Simulation summary

PBE predicts that LaGaSe3 in R3c has a calculated energy band gap of 1.79 eV. Tersoff (force field) predicts that SiO2 in P1 (-2% biaxial strain in the (001) plane) has a volume of 18.3 A^3/atom. Experiment gives unstrained SiO2 (P1) a volume of 14.74 Å³/atom (diffraction). revPBE gives rock-salt ZrC in Fm-3m an electronic density of states near the Fermi level (within about 0.2 eV) of 0.154 states/eV per atom, a Fermi-surface average of v_F of 5.666 10⁵ m/s, a Hill-averaged shear modulus G_H of 162.9 GPa, a VRH Young's modulus of 390.8 GPa, an elastic stiffness constant C11 of 451.2 GPa and an elastic stiffness constant C12 of 99.84 GPa. In the lab, it shows a shear modulus of 166 GPa (isotropic average), a Young's modulus of 400 GPa (ceramic, typical value), a C11 of 472 GPa (single crystal, 298 K, carbon-deficient, ZrC0.89 to ZrC0.94) and a C12 of 98.7 GPa (rock salt, single crystal). PBEsol gives monoclinic CaLiHSiO4 in P21, No. 4 a directionally averaged hole effective mass (harmonic mean) of 1.570 m0. PBEsol predicts that HgPbSe2 in P4/mmm has a mass density of 9.167 g/cm³, a mean nearest-neighbor separation of 2.937 Å, a lattice parameter a of 4.177 Å, a lattice constant c of 5.874 Å and an average nearest-neighbor distance at the 6-coordinate Se site of 2.948 Å. LDA gives orthorhombic Mo2C a lowest zone-centre optic mode frequency (negative when imaginary) of 144.8 cm⁻¹. GFN1-xTB (tight binding) gives VTiCN in P4/mmm (+2% uniaxial strain along [001]) an E_strain of 3.903 meV per atom and a longitudinal stress in uniaxial tension (+) or compression (−) of 6.374 GPa. LDA predicts that B2 AlSc in Pm-3m, No. 221 has a bulk modulus B_0 of 87 GPa. r2SCAN+rVV10 predicts that hexagonal CuRh in P63/mmc, No. 194 (remark: doubtful) has a magnetization M of 0.25 Bohr magnetons per atom. r2SCAN predicts that hexagonal SiC in P63/mmc, No. 194 (at 10 GPa) has an electronic density of states near the Fermi level (within about 0.2 eV) of 0.062 states/eV per atom and an enthalpy difference with respect to the zincblende (ZB) structure of 738.9 meV per atom. PBE gives rhombohedral MnV3NbTa in R3m, No. 160 (+2% biaxial strain in the (0001) plane, other dimensions held) a mean nearest-neighbor separation of 2.627 Å, a shortest Nb–neighbor distance in the first coordination shell of 2.904 Å and a maximum distance from Nb to its first-shell neighbors of 3.131 Å. PBE predicts that rhombohedral Ge5Si9 in R3m, No. 160 (+0.75% uniaxial strain along [0001]) has a CBM effective mass of 0.27 m0. PBE gives trigonal LiYOS in P3m1, No. 156 a directionally averaged hole effective mass (harmonic mean) of 0.862 m0, a Hill-averaged shear modulus G_H of 26.71 GPa, a VRH Young's modulus of 72.25 GPa, an elastic stiffness constant C11 of 126.4 GPa and an elastic stiffness constant C12 of 86.39 GPa. SevenNet-l3i5 (machine-learned potential) gives cubic SbO2 in Fm-3m, No. 225 an energy per atom referenced to the C2/c structure of 380.9 meV per atom. MACE-MPA-0 (machine-learned potential) gives tetragonal Zn2NaGe2 in I4/mmm, No. 139 (at 0.5 GPa) a volume of 19.7 A^3/atom. PBEsol predicts that hexagonal Rh5B4 in P63/mmc, No. 194 (+2% uniaxial strain along [11-20], other dimensions held) has a mean nearest-neighbor separation of 2.119 Å, a shortest Rh–neighbor distance in the first coordination shell of 2.070 Å and a maximum distance from Rh to its first-shell neighbors of 2.310 Å. HSE06 gives rhombohedral TiAl2SrO6 in R32, No. 155 a calculated energy band gap of 3.08 eV. PBEsol gives monoclinic SnGe2O6 in C2, No. 5 (+2% biaxial strain in the (010) plane, other dimensions held) a calculated smallest direct gap of 2.648 eV. WC predicts that WO3 in Pm-3m has a calculated smallest direct gap of 1.591 eV. Measurements on WO3 (P21/c) find a smallest direct gap of 3.5 eV (direct optical gap, photoelectrochemical). revPBE+D3(BJ) gives CuPt-ordered In2AsSb a volume of 31.4 A^3/atom. LDA gives ZnTe (+1.6% biaxial strain in the (001) plane, other dimensions held) a calculated smallest direct gap of 0.906 eV. In the lab, unstrained ZnTe (F-43m) shows a band gap of 2.26 eV (298 K). rVV10 gives hexagonal MoWP2Br2 in P-6m2, No. 187 an electronic density of states near the Fermi level (within about 0.2 eV) of 1.009 states/eV per atom. PBE predicts that Ta3Ge5 in P4/mmm has an electronic density of states near the Fermi level (within about 0.2 eV) of 0.779 states/eV per atom. GW (G0W0@PBE) gives orthorhombic SnSiO4 in Cmmm, No. 65 a calculated smallest direct gap of 4.317 eV. PBEsol predicts that trigonal ZnSiN2 in P3m1, No. 156 (+2.25% biaxial strain in the (0001) plane, other dimensions held) has a calculated energy band gap of 0.53 eV. r2SCAN predicts that rhombohedral Cd3Mg4O7 in R-3m, No. 166 (on the lattice of Mg4Zn3O7) has a directionally averaged hole effective mass (harmonic mean) of 1.164 m0. r2SCAN predicts that hexagonal TiHfN2 in P-6m2, No. 187 has a volume of 10.6 A^3/atom. PBE gives tetragonal NiCo2Fe3 in P4/mmm, No. 123 a magnetization M of 2.05 Bohr magnetons per atom. PBE predicts that tetragonal VBiBa2O6 in P4/mmm, No. 123 has a formation energy of -2.17 eV/atom. MACE-MPA-0 (machine-learned potential) predicts that orthorhombic CuCoSi2 in Pmn21, No. 31 (-2.25% biaxial strain in the (100) plane, other dimensions held) has an E_strain of 12.99 meV per atom and a mean in-plane normal stress in the tension-positive convention of -7.849 GPa. r2SCAN+rVV10 gives gamma′-Co3Ta (+0.75% biaxial strain in the (110) plane) a calculated energy band gap of 0.00 eV. PBEsol gives orthorhombic NiCo4Fe5 in Cmmm, No. 65 a formation energy of 0.00 eV/atom.